DFT results

We ran HSE06 on SrPbTi2O6 (Pmm2) and found that its computed direct gap E_g,dir is 3.462 eV.
When Cd2SeTe (R3m) (+1% equibiaxial strain in (0001)) is calculated with HSE06@PBE, the computed direct gap E_g,dir is 0.800 eV.
When LiTaF3 (R-3) is calculated with r²SCANh, the computed direct gap E_g,dir is 0.585 eV.
We ran optB88-vdW on SnTiO2S (Pmm2) (remark: doubtful: it relaxed to a cell whose proportions differ from the given one's by over 8%) and found that its computed direct gap E_g,dir is 0.979 eV.
When Mg4TeSe3 (R3m) (-3% biaxial (0001) strain at constant perpendicular cell length) is calculated with r2SCAN, the computed direct gap E_g,dir is 2.126 eV.
We ran PBE+D3 on In2Al8P5Sb5 (Cm) (+3% axial strain in the [010] direction) and found that its computed direct gap E_g,dir is 0.662 eV.
When BaZnFeH6 (F-43m) is calculated with HSE06, the computed direct gap E_g,dir is 2.588 eV.
We ran GW (G0W0 from PBE) on Ca2ZrTiO6 (Amm2) and found that its computed direct gap E_g,dir is 4.749 eV.
We ran PBE+D3(BJ) on TiPb2S6 (P-3m1) (+0.75% equibiaxial strain in (0001)) (remark: doubtful: the gap is so narrow that the bands may be crossed or inverted) and found that its computed direct gap E_g,dir is 0.273 eV.
When MgZnO2 (Pm) (+0.5% equibiaxial strain in (001)) is calculated with LDA, the computed direct gap E_g,dir is 2.244 eV. When MgZnO2 (alloy, P63mc) is measured, the band gap is 4.5 eV (film).
When NaAg2BiTe4 (I-42m) is calculated with B3LYP (remark: doubtful: the run may have ended in a false, metastable or unconverged electronic or spin state), the computed direct gap E_g,dir is 0.281 eV.
When AlIn3N4 (Cm) is calculated with HSE06, the computed direct gap E_g,dir is 1.554 eV.